Simulation summary

compound & space group & case & theory & remark & result & experimental value \\
\hline
HfTiN2 & P4/mmm & +1.6% uniaxial strain along [110], other dimensions held & PBEsol & without LO-TO splitting & maximum zone-center phonon frequency (no LO-TO splitting) 578 cm-1 & - \\
MgCd3S4 & Amm2 & -1.5% uniaxial strain along [001] & PBE & - & volume 25 Å³/atom & - \\
epsilon-FeSi & P213 & +1% biaxial strain in the (111) plane, other dimensions held & PBEsol & doubtful: the gap is so narrow that the bands may be crossed or inverted & calculated minimum direct band gap 0.152 eV & unstrained FeSi (cubic FeSi (B20), P213): smallest direct gap = 0.07 eV (single crystal, 7 K, spectroscopic ellipsometry) \\
MoSiC$_{2}$ & P3m1 & +1.5% uniaxial strain parallel to [0001] & PBEsol & - & electronic density of states near the Fermi level (within about 0.2 eV) 0.294 states/eV per atom; average Fermi velocity 3.764 10⁵ m/s; energy relative to the unstrained structure 3.227 meV/atom; uniaxial stress (tension positive) 5.828 GPa & - \\
SnMn$_{3}$ & P6$_{3}$/mmc & under biaxial strain of -1% in the (0001) plane & PBE & - & total magnetic moment per atom 1.3 μ_B/atom & - \\
iron monoaluminide & Pm$\bar{3}$m & under biaxial strain of -1% in the (110) plane & MACE-MPA-0 (machine-learned potential) & - & volume 11 Å³/atom & unstrained FeAl (Pm-3m): volume = 12.32 Å³/atom (diffraction) \\
monoclinic nickel diphosphide & - & biaxially strained by +1.6% in the (100) plane, cell otherwise fixed & LDA & doubtful: the k-points may have missed a band edge, or a crossing of bands & harmonic mean of the directional hole effective masses 0.268 m_e & - \\
Sn$_{4}$C$_{3}$Ge & Amm2 & - & MACE-MPA-0 (machine-learned potential) & - & lowest optical-branch frequency at the BZ center (negative for an imaginary mode) 64.00 cm-1 & - \\
Li6O2ClBr & P4/mmm & +3.6% uniaxial strain along [001] & PBE & - & calculated minimum direct band gap 4.465 eV & - \\
rock-salt germanium monoselenide & Fm$\bar{3}$m & - & PBEsol & - & ρ 5.873 g/cc; avg. NN distance r$_{NN}$ 2.778 Å; unit-cell parameter a 5.555 Å; average distance from the Ge site to its 6 nearest neighbors 2.778 Å & a = 5.73 Å (high-temperature cubic B1); GeSe (orthorhombic, Pnma): density = 5.52 g/cm³ \\
gadolinium oxytelluride & I4/mmm & - & r2SCAN & - & electron effective mass m* 2.89 m_e & - \\
ordered Ba$_{0.5}$Sr$_{0.5}$HfO$_{3}$ & P4/mmm & strained +3% in shear between [110] and [001] & PBE & - & calculated minimum direct band gap 3.759 eV & - \\
ordered GaTe$_{0.25}$Se$_{0.75}$ & P2/m & under biaxial strain of +3% in the (001) plane & PET-MAD-S 1.6+D3(BJ) (machine-learned potential) & - & energy relative to the unstrained structure 14.77 meV/atom; average in-plane stress (tensile positive) 2.894 GPa & - \\
HgCo5O8 & F-43m & - & PBE+U & - & largest local spin magnetic moment μ$_{spin}$ 2.680 μ_B & - \\
NiCo$_{4}$Si$_{10}$ & R$\bar{3}$m & - & PET-OMat-S (machine-learned potential) & - & volume 13 Å³/atom & - \\
SnSe$_{2}$O$_{6}$ & Pa$\bar{3}$ & - & r2SCAN & - & volume 15 Å³/atom & - \\
WSiC$_{2}$ & P3m1 & under biaxial strain of -3% in the (0001) plane & r2SCAN & - & electronic density of states near the Fermi level (within about 0.2 eV) 0.410 states/eV per atom & - \\
ordered Na$_{1.5}$Li$_{0.5}$ZnS$_{2}$ & Imm2 & at a pressure of 20 GPa & PBEsol & - & unit-cell parameter a 3.594 Å; lattice parameter b 7.745 Å; length of lattice vector c 10.40 Å; ρ 3.843 g/cc; avg. NN distance r$_{NN}$ 2.295 Å; minimum first-shell distance around Na 2.400 Å & - \\
zinc-blende Si$_{0.5}$Ge$_{0.5}$ & F$\bar{4}$3m & - & LDA & - & speed of sound (longitudinal, polycrystalline) 6.457 km/s; aggregate shear-wave velocity V$_{S}$ 3.925 km/s; Debye temperature from elastic wave velocities 471.1 K & - \\
chromium mononitride & I4/mmm & under biaxial strain of +1.2% in the (100) plane & PBEsol & doubtful & electronic density of states near the Fermi level (within about 0.4 eV) 0.634 states/eV per atom & - \\
In4PAsSb2 & Cm & +1% biaxial strain in the (001) plane & MACE-MPA-0 (machine-learned potential) & - & energy relative to the unstrained structure 1.212 meV/atom; average in-plane stress (tensile positive) 0.606 GPa & - \\
Sc2ZnPb & P4/mmm & +3% uniaxial strain along [100] & PET-OMat-S (machine-learned potential) & - & volume 22 Å³/atom & - \\
Nb2CIn MAX phase & P63/mmc & - & LDA (VWN) & - & electronic density of states near the Fermi level (within about 0.2 eV) 0.463 states/eV per atom & - \\
In4Al2N5P & P3m1 & - & MACE-MPA-0 (machine-learned potential) & - & single-crystal elastic constant C44 42.18 GPa; ν$_{H}$ 0.318; estimated Vickers hardness (empirical correlation) 7.040 GPa; speed of sound (longitudinal, polycrystalline) 5.684 km/s; aggregate shear-wave velocity V$_{S}$ 2.936 km/s; Debye temperature from elastic wave velocities 390.7 K & - \\